Formula & Space group & System & Theory & Remark & Result & observed \\
\hline
Re$_3$Co$_3$Pt$_2$ & P$\bar{6}$m2 & - & DFT (PBEsol) & - & average volume per atom 13 Å3/atom & - \\
Ru$_3$Co$_4$Ni & Amm2 & - & DFT (PBEsol) & - & mean density of states in a window of roughly ±0.2 eV centred on E$_F$ 1.192 states/eV per atom; spin polarization near the Fermi level -4.67 %; maximum atom-resolved spin moment 1.423 μ_B & - \\
SnMoSe$_4$ & P$\bar{6}$m2 & - & rVV10 & - & ΔH$_f$ -0.2 eV per atom & - \\
AlB$_7$P$_8$ & Pmm2 & - & rev-vdW-DF2 & - & average volume per atom 17 Å3/atom & - \\
WSiAs & P4/nmm & - & DFT (PBE) & - & ΔH$_f$ -0.1 eV per atom & - \\
MgZn3O4 & Pc & - & DFT (PBEsol) & - & average volume per atom 12 Å3/atom & - \\
bcc Sb & - & - & MACE-MPA-0 (machine-learned potential) & - & average volume per atom 27 Å3/atom & Sb (R-3m): volume = 30.14 Å³/atom (diffraction) \\
TiNiCu$_2$Al$_8$ & P422 & -1.2% biaxial strain in the (110) plane & DFT (PBEsol) & - & average volume per atom 15 Å3/atom & - \\
ordered Sn$_{0.25}$Si$_{0.75}$O$_2$ & C2 & - & rigid-ion Morse (force field) & without LO-TO splitting & maximum zone-center phonon frequency (no LO-TO splitting) 1057 cm⁻¹ & - \\
TiF2Cl2 & Cmmm & - & r2SCAN meta-GGA & doubtful & m$_e$* 1.49 m_0 & - \\
Sc$_6$GaN$_7$ & Immm & +1% biaxial strain in the (001) plane & DFT (PBEsol) & - & lattice parameter along the a axis 3.174 Å; lattice parameter b 4.511 Å; c-axis lattice parameter 21.79 Å; crystallographic density D$_x$ 4.659 g/cm³; average nearest-neighbor distance ⟨d$_{NN}$⟩ 2.214 Å; shortest Ga nearest-neighbour distance 2.180 Å & - \\
rock-salt PbSe & Fm-3m & +0.8% biaxial strain in the (110) plane & DFT-LDA & - & average volume per atom 27 Å3/atom & unstrained PbSe (Fm-3m): volume = 28.71 Å³/atom (diffraction) \\